ordered GeSe₀.₅Te₀.₅ in #123, at 0.5 GPa
functional: AM05
lowest optical phonon frequency at Γ (imaginary shown as negative): -102.8 1/cm

B1 lead(II) sulfide
functional: GW (G₀W₀@PBE)
calculated band gap Eg: 0.60 eV
experiment: band gap 0.41 eV (bulk)

mercury cobalt fluoride HgCoF₅ in #14
functional: PBE+U
atomic volume: 14.8 Å³/atom

intermetallic FeNi in #221
functional: DFT (PBE)
total magnetic moment per atom: 1.74 μB per atom
experiment: Fe0.5Ni0.5 (alloy, Fm-3m): saturation moment per atom 1.65 μB (magnetisation)

hexagonal lithium peroxide, -0.75% biaxial strain in the (0001) plane
functional: DFT (r2SCAN)
energy difference ΔE with respect to the unstrained lattice: 0.854 meV per atom
direction-averaged in-plane stress σip (positive for tension): -1.853 GPa

Sn₄CSi₃ in #25
functional: PET-OMat-S (machine-learned potential)
G_Hill: 31.61 GPa
E_Hill: 81.02 GPa
isotropic Poisson ratio (VRH): 0.282
estimated Vickers hardness (empirical correlation): 4.773 GPa
longitudinal sound speed in the polycrystalline material: 4.653 km s⁻¹
speed of sound (shear waves, polycrystal): 2.565 km s⁻¹

platinum nickel germanide PtNiGe₂ in #14, -2.4% uniaxial strain along [001]
functional: CHGNet 0.3.0 (machine-learned potential)
atomic volume: 15.6 Å³/atom

niobium molybdenum sulfide NbMoS₄ in #187, +1% biaxial strain in the (0001) plane
functional: WC
remark: doubtful: it includes the strain energy of another functional's geometry
energy difference ΔE with respect to the unstrained lattice: 2.671 meV per atom

LiBaBi in P-62m, -1% uniaxial strain along [0001]
functional: PBE+D3
energy difference ΔE with respect to the unstrained lattice: 0.491 meV per atom
uniaxial stress σ (positive in tension): -0.463 GPa

PbSb2O6-type strontium metaantimonate, -1% uniaxial strain along [0001]
functional: DFT (PBEsol)
average transverse strain: 0.161 %

ordered Ba₀.₅Ca₀.₅TiO₃ in #63
functional: MACE-MPA-0 (machine-learned potential)
G_Hill: 94.55 GPa
E_Hill: 239.8 GPa
isotropic Poisson ratio (VRH): 0.268
longitudinal sound speed in the polycrystalline material: 7.771 km s⁻¹
speed of sound (shear waves, polycrystal): 4.375 km s⁻¹
elastic-constant Debye temperature TD: 626.0 K

intermetallic Cu₃Al₄ in #12
functional: DFT (PBEsol)
average distance from the Cu site to its first coordination shell: 2.506 angstrom

RbO₃Cl in #160, on the lattice of RbO3Br
functional: DFT (PBE)
remark: without LO-TO splitting
highest Γ-point phonon frequency: 874 1/cm

InGaAl2Sb4 in P3m1, -1% biaxial strain in the (0001) plane
functional: DFT (PBEsol)
strain perpendicular to the (0001) plane: 0.469 %

barium aluminum zirconium oxide BaAl₂ZrO₆ in #155
functional: DFT (r2SCAN)
directionally averaged hole effective mass (harmonic mean): 1.095 m_e

ordered Hf₀.₂₅Zr₀.₇₅C in #12, +1.5% biaxial strain in the (010) plane
functional: SevenNet-l3i5 (machine-learned potential)
atomic volume: 13.3 Å³/atom

CsGaRe2O6 in P4/mmm
functional: MACE-MPA-0 (machine-learned potential)
G_Hill: 57.97 GPa
E_Hill: 153.8 GPa
stiffness matrix element C11: 218.0 GPa
stiffness matrix element C12: 97.69 GPa
stiffness matrix element C13: 81.79 GPa
stiffness matrix element C33: 411.4 GPa

intermetallic PtNi₃Al₄ in #6
functional: DFT (PBEsol)
atomic volume: 12.7 Å³/atom

YCl₃ (yttrium chloride), 2D sheet
functional: DFT (r2SCAN)
conduction-band effective mass: 1.96 m_e

wurtzite aluminum nitride
functional: DFT (r2SCAN)
G_Hill: 132.8 GPa
E_Hill: 329.1 GPa
stiffness matrix element C11: 408.6 GPa
stiffness matrix element C12: 138.3 GPa
stiffness matrix element C13: 105.1 GPa
experiment: shear modulus 137 GPa (ceramic, 298 K, hot-pressed), Young's modulus 320 GPa (ceramic, hot isostatically pressed), C11 410 GPa (wurtzite, 300 K), C12 149 GPa (wurtzite, 298 K), C13 99 GPa

ordered Ge₀.₂Si₀.₈C in #82
functional: SevenNet-l3i5 (machine-learned potential)
G_Hill: 126.1 GPa
E_Hill: 311.4 GPa
stiffness matrix element C11: 333.1 GPa
stiffness matrix element C12: 108.6 GPa
stiffness matrix element C13: 146.0 GPa
stiffness matrix element C33: 295.9 GPa

NaCrAs₂O₇ in #4
functional: DFT (r2SCAN)
total magnetic moment per atom: 0.27 μB per atom

SiSe₂ (silicon diselenide) in #72, on the lattice of SiS2
functional: rev-vdW-DF2
directionally averaged hole effective mass (harmonic mean): 1.056 m_e

ordered W₀.₅Mo₀.₅Se₂, 2D sheet
functional: PBE+U
E_vac − E_VBM: 5.27 eV

ordered In₀.₅Al₀.₅P₀.₅Sb₀.₅ in #160
functional: DFT (r2SCAN)
elastic-constant Debye temperature TD: 298.8 K

intermetallic AgIn in #6, -1.6% biaxial strain in the (001) plane
functional: DFT (LDA)
DOS within ~0.2 eV of EF: 0.290 states/eV per atom

scandium lead tantalum oxide ScPb₂TaO₆ in #38
functional: DFT (PBEsol)
calculated Eg (direct): 2.782 eV

intermetallic Pt₃Fe in #12
functional: DFT (PBE)
remark: not the ground state
total magnetic moment per atom: 0.99 μB per atom
experiment: Pt3Fe (disordered, Fm-3m): saturation moment per atom 1 μB (disordered by plastic deformation, 24.9 at.% Fe)

L11 NiCu
functional: DFT (PBEsol)
atomic volume: 10.7 Å³/atom

barium tin telluride BaSnTe₂ in #166
functional: DFT (PBEsol)
conduction-band effective mass: 0.19 m_e

ordered Sn₀.₁Si₀.₄Ge₀.₅ in #160, -2.25% biaxial strain in the (0001) plane, other dimensions held
functional: MACE-MPA-0 (machine-learned potential)
energy difference ΔE with respect to the unstrained lattice: 12.67 meV per atom
direction-averaged in-plane stress σip (positive for tension): -4.133 GPa

intermetallic AgMg in #166
functional: EAM (force field)
remark: doubtful: it relaxed to a cell whose proportions differ from the given one's by over 8%
stiffness matrix element C44: 15.32 GPa
isotropic Poisson ratio (VRH): 0.363
longitudinal sound speed in the polycrystalline material: 4.002 km s⁻¹
speed of sound (shear waves, polycrystal): 1.858 km s⁻¹
elastic-constant Debye temperature TD: 231.6 K